Calculated properties

At the PET-OMat-S (machine-learned potential) level, CaAlGaTe<sub>4</sub> (calcium aluminum gallium telluride) (No. 40) shows a volume per atom of 32.4 A^3/atom.
At the r2SCAN level, the Mg-Rh-Au compound Mg<sub>4</sub>RhAu (No. 123) shows a volume per atom of 17.7 A^3/atom.
According to HSE06, the Mg-Sc-Hf compound MgSc<sub>2</sub>Hf (No. 123) has a volume per atom of 23.6 A^3/atom.
According to PBEsol, the Mg-Rh-Cu compound Mg<sub>4</sub>RhCu (No. 123) has a volume per atom of 17.0 A^3/atom.
At the HSE06 level, Ga2Al2Te5Se (P1) shows a volume per atom of 31.6 A^3/atom.
At the MACE-MPA-0 (machine-learned potential) level, K<sub>2</sub>NaP (potassium sodium phosphide) (No. 216) shows a volume per atom of 26.9 A^3/atom.
At the HSE06 level, the Ni-Ag-Al compound Ni<sub>2</sub>AgAl<sub>3</sub> (No. 10) shows a volume per atom of 13.2 A^3/atom.
According to SG4, LaGaSi (lanthanum gallium silicide) (No. 12) has a volume per atom of 21.2 A^3/atom.
At the r2SCAN level, the Nb-Cu compound NbCu<sub>2</sub> (No. 191) shows a volume per atom of 13.5 A^3/atom.
At the HISS level, Hg<sub>3</sub>S<sub>2</sub>Se (No. 44) shows a volume per atom of 26.5 A^3/atom.
According to PET-MAD-S 1.6 (machine-learned potential), Cu<sub>2</sub>ZnSiO<sub>4</sub> (No. 12) has a volume per atom of 10.3 A^3/atom.
Measurements on unstrained BN (F-43m) find a volume of 5.91 Å³/atom (diffraction). At the PBEsol level, BN (No. 216) ((110)-plane biaxial strain: +0.8%) shows a volume per atom of 6.0 A^3/atom.